According to GFN1-xTB (tight binding), InGaAlAs3 (space group P3m1) has a lowest optical phonon at the zone centre (negative if imaginary) of 13.74 cm⁻¹.

According to GGA-PBE, BiAlO3 (space group Pmm2) (at 3 gigapascals) has a lattice constant a of 3.009 Å, a lattice constant b of 3.944 Å, a lattice constant c of 5.214 Å, a density of 7.621 g/cm³, a mean distance to the nearest neighbour of 2.006 Å and a shortest distance from O to its first shell of neighbours of 1.896 Å. As measured, BiAlO3 (perovskite, R3c) at ambient pressure has a density of 8.201 g/cm³ (from unit-cell volume).

At the GGA-PBEsol level, Nb2Zr2TiN5 (space group R-3m) shows an energy of formation of -1.7 eV/atom.

According to r2SCAN meta-GGA, Zn2Bi (space group P6/mmm) (remark: doubtful) has a density of states within about 0.2 eV of the Fermi level of 0.383 states/eV per atom.

According to r2SCAN meta-GGA, TiWGe2Si2 (space group C2) has an energy of formation of -0.2 eV/atom.

According to GFN1-xTB (tight binding), Ti2C (space group Fd-3m) has a volume of 13 Å³/atom.

According to PBE+SOC, a sheet of WTe2 (+1.5% biaxial strain in its plane) has a mean electron mass of 0.36 m_e.

According to DFT-LDA, ZrTiO4 (space group I41/amd) (+1% biaxial strain parallel to (100)) has a mean electron mass of 1.22 m_e.

According to MACE-MPA-0 (machine-learned potential), Ag5AsBr2 (space group R-3m) has a lowest optical phonon at the zone centre (negative if imaginary) of 19.55 cm⁻¹.

According to GGA-PBE, L11 NiCu (space group R-3m) (remark: doubtful: it includes the strain energy of another functional's geometry) has an energy relative to the P4/mmm structure of -35.64 meV/atom.

According to SCAN, CuPt-type InGaP2 (remark: doubtful: it includes the strain energy of another functional's geometry) has an energy of formation of -0.3 eV/atom.

At the WC level, ZnTiAg2 (space group Fm-3m) (on the lattice of ZnTiPt2) shows a density of states within about 0.2 eV of the Fermi level of 0.452 states/eV per atom and a mean Fermi velocity of 4.367 10⁵ m/s.

At the GGA-PBE level, MgZnSe2 (space group P3m1) (+2.4% biaxial strain in the (0001) plane) (remark: without LO-TO splitting) shows a top optical phonon of 270 cm-1.

According to GGA-PBE, a 2D slab of InS has an ionization energy of 6.4 eV.

At the r2SCAN meta-GGA level, AuMn (space group Pm-3m) (keeping the NiMn lattice) shows a net moment of 2.0 μB/atom.

According to GGA-PBE, RbSnI3 (space group Pm-3m) has a volume of 50 Å³/atom. In experiments on RbSnI3 (Pnma), the volume is 41.84 Å³/atom (diffraction).